Calculated properties

## Ba6Ca6Mg(CO3)13 (space group No. 146)
an estimate of Ce³⁺'s light (PBEsol ΔSCF and a learned potential's force constants) results
estimated Stokes shift of the Ce³⁺ emission: 0.28 eV
estimated FWHM of each of the two Ce³⁺ emission bands at 300 K: 217 meV

## BaSrSF2 (space group P3m1)
an estimate of Ce³⁺'s light (r2SCAN+U ΔSCF and a learned potential's force constants) results
estimated Stokes shift of the Ce³⁺ emission: 0.29 eV
estimated FWHM of each of the two Ce³⁺ emission bands at 300 K: 211 meV

## Li4Ba3Si2N6 (space group No. 12)
an estimate of Ce³⁺'s light (r2SCAN+U ΔSCF and a learned potential's force constants) results
estimated Stokes shift of the Ce³⁺ emission: 0.29 eV
estimated FWHM of each of the two Ce³⁺ emission bands at 300 K: 222 meV

## SrCaSiO4 (space group No. 62)
an estimate of Ce³⁺'s light (PBEsol ΔSCF and a learned potential's force constants) results
estimated Stokes shift of the Ce³⁺ emission: 0.38 eV
estimated FWHM of each of the two Ce³⁺ emission bands at 300 K: 257 meV

## CaAl2S4 (space group Fddd)
an estimate of Ce³⁺'s light (PBEsol ΔSCF and a learned potential's force constants) results
estimated Stokes shift of the Ce³⁺ emission: 0.18 eV
estimated FWHM of each of the two Ce³⁺ emission bands at 300 K: 170 meV

## BaAl2O4 (space group No. 182)
an estimate of Ce³⁺'s light (PBEsol ΔSCF and a learned potential's force constants) results
remark: in a strongly distorted host
estimated Stokes shift of the Ce³⁺ emission: 0.37 eV
estimated FWHM of each of the two Ce³⁺ emission bands at 300 K: 240 meV

## GdLu2H3O3 (space group No. 119)
an estimate of Ce³⁺'s light (PBEsol ΔSCF and a learned potential's force constants) results
estimated Stokes shift of the Ce³⁺ emission: 0.25 eV
estimated FWHM of each of the two Ce³⁺ emission bands at 300 K: 268 meV

## KGd3O2NI3 (space group No. 12), site: Gd3
an estimate of Ce³⁺'s light (PBEsol ΔSCF and a learned potential's force constants) results
estimated Stokes shift of the Ce³⁺ emission: 0.31 eV
estimated FWHM of each of the two Ce³⁺ emission bands at 300 K: 242 meV